A two-dimensional structure of Ga3Te2Se was studied in PBEsol, where its lattice constant a equals 3.968 Å, its cell parameter along the b axis equals 22.90 Å and its vertical distance between the top and bottom atoms equals 5.504 Å. ordered InTe0.25Se0.375S0.375 in P3m1, trigonal was studied in HSE06, where its calculated width of the largest electronic gap close to E_F equals 0.862 eV and its calculated energy gap between occupied and unoccupied states equals 0.862 eV. TaSnS4 in P2/m, monoclinic was studied in r2SCAN+D3(BJ), where its mean layer spacing equals 5.776 Å. An In substitutional on Si (InSi) in ordered Ge0.875Si0.125 in P3m1, trigonal (1 in 4) was studied in r²SCAN, where its lattice constant a equals 4.002 Å, its unit-cell edge length c equals 13.17 Å, its doped-site bond distance d_avg, averaged over the 4 nearest neighbours equals 2.564 Å and its volume change per atom equals 1.879 %. Within PBE, a Sn substitutional on Al (SnAl) in calcite-type aluminum orthoborate (1 in 8) is found to have a lattice constant a of 4.566 Å, a unit-cell edge length c of 14.30 Å, a doped-site bond distance d_avg, averaged over the 6 nearest neighbours of 2.213 Å and a volume change per atom of 5.626 %. Within PBEsol, the (010) face of thenardite (sodium sulfate) (9.8 Å film) is found to have an ionization potential of 6.60 eV. A neutral Cd-site vacancy (VCd) (site 1 of 3) in ordered Cd0.75Zn0.25S in P3m1, trigonal (32-atom cell, from the pure elements) was studied in MACE-MPA-0+D3(BJ) (machine-learned potential), where its E_form equals 2.96 eV. The (11-20) face of Au2InSnSb2 in R3m, rhombohedral (7.3 Å film) was studied in PBE, where its γ_surf equals 0.34 J/m^2. ordered Mg0.75Zn0.125Cd0.125S in P-1, triclinic was studied in r²SCAN, where its E_form equals -1.42 eV atom⁻¹. Within HSE06@PBE, the (010) face of ordered Ga0.5Al0.5As in Cm, monoclinic (8.0 Å film) is found to have an electron affinity of 3.86 eV. Within HSE06@PBE, the (110) face of SnO2 (tin dioxide) in I-42d, tetragonal (10.3 Å film) is found to have an electron affinity of 5.93 eV. Experimentally, SnO2 (P42/mnm) has an electron affinity of 4.9 eV. The (110) face of Ge2N2O in Cmc2_1, orthorhombic (4.9 Å film) was studied in LDA, where its ionization potential equals 6.75 eV. A neutral Na-on-La antisite in NaLaZr2O6 in Imm2 (40-atom cell, from the pure elements) was studied in PBEsol, where its E_form equals 8.09 eV. A Ge substitutional on Ga (GeGa) (next to 1 As and 3 P) in ordered Ga0.8Al0.2P0.6As0.4 in Imm2, orthorhombic (25% Ge) was studied in PBE, where its calculated width of the largest electronic gap close to E_F equals 0.274 eV and its calculated energy gap between occupied and unoccupied states equals 0.000 eV. A sheet of HfPt3Se4Te4 in P3m1 (1 layer) was studied in LDA (remark: doubtful: it includes the strain energy of another functional's geometry), where its E_form equals -0.39 eV atom⁻¹. Within PBE, the (110) surface of diamond cubic Si in Fd-3m (7.7 Å film, hydrogen-capped) is found to have an electron affinity of 3.56 eV. The (11-20) face of Al2NP in R3m, rhombohedral (6.9 Å film) was studied in PBE, where its γ_surf equals 0.46 J/m^2. Within LAK, ordered Na2Mo0.5W0.5O4 in F-43m, cubic is found to have a hole effective mass (harmonic mean over directions) of 8.228 m_e and a mixing energy relative to Na2MoO4 and Na2WO4 in the Fd-3m structure of -0.071 meV/atom. Sc2Te3 (scandium(III) telluride) in R-3m, rhombohedral was studied in PBE+D3(BJ), where its cell volume per atom equals 28.4 Å³/atom. Experimentally, Sc2Te3 (Fddd) has a volume of 29.41 Å³/atom (298 K, diffraction). ordered Zr0.5Ti0.5W6 in Cmmm, orthorhombic was studied in TPSS (remark: doubtful: it includes the strain energy of another functional's geometry), where its E_form equals 0.03 eV atom⁻¹. Zr2NbCN2 in Imm2, orthorhombic was studied in PET-MAD-S 1.6 (machine-learned potential) (remark: without LO-TO splitting), where its ω_max(Γ) equals 590 cm-1. Within r2SCAN+D3(BJ), a Ge substitutional on Al (GeAl) in YAlO3 (yttrium orthoaluminate) in R32, rhombohedral (1 in 8) is found to have a total magnetic moment per cell of 1 μ_B and a largest local magnetic moment (spin contribution) of 0.186 μ_B. Within BLYP, rock-salt potassium chloride in Fm-3m, cubic is found to have a calculated minimum direct band gap of 5.183 eV. When it is measured, the band gap is 8.5 eV (rock-salt, approximate). Within r2SCAN+rVV10, a sheet of HfZrS4 in C2/m (1 layer) is found to have an ionization potential of 6.69 eV. ordered RbBSe1.25S1.75 in P1, triclinic was studied in PET-MAD-S 1.6+D3(BJ) (machine-learned potential), where its modulus of rigidity (Hill average) equals 10.20 GPa, its E_VRH equals 26.50 GPa, its highest Γ-point phonon frequency of the simulation cell equals 727.2 cm-1, its mixing energy relative to RbBSe3 and RbBS3 in the P21/c structure equals -10.07 meV/atom, its isotropic Poisson ratio (VRH) equals 0.299 and its polycrystalline P-wave velocity equals 3.193 km s⁻¹. Within optB88-vdW, NbW3SeS3Te4 in Pm, monoclinic is found to have a calculated band gap E_g of 0.00 eV. The (010) surface of Ni2AuAg in C2/m (8.3 Å film) was studied in r²SCAN, where its near-Fermi-level density of states (DOS, window half-width ≈ 0.2 eV) equals 0.747 states/eV per atom, its spin polarisation near the Fermi level equals -52.38 % and its largest local magnetic moment (spin contribution) equals 0.880 μ_B. Within MACE-MPA-0+D3(BJ) (machine-learned potential), YInSc2Al2N6 in C2, monoclinic is found to have an E_form of -1.33 eV atom⁻¹. A neutral Bi-site vacancy (VBi) in LuScSbBi in R3m, rhombohedral (28-atom cell, from the pure elements) was studied in SevenNet-l3i5 (machine-learned potential), where its E_form equals 2.36 eV. Within HSE06, a two-dimensional structure of 3R-MoSSe (3 layers) is found to have a calculated band gap E_g of 0.87 eV. As measured, MoSSe (P3m1) has an optical gap of 1.68 eV (film, 1 layer, photoluminescence). Within LDA, CsBa2 in P6_3/mmc, hexagonal is found to have a cell volume per atom of 67.5 Å³/atom. Within LDA, an In substitutional on Cd (InCd) in ordered Mg0.5Cd0.5SnO3 in R3, rhombohedral (1 in 4) (remark: doubtful: it includes the strain energy of another functional's geometry) is found to have a ΔE_sub of -0.22 eV.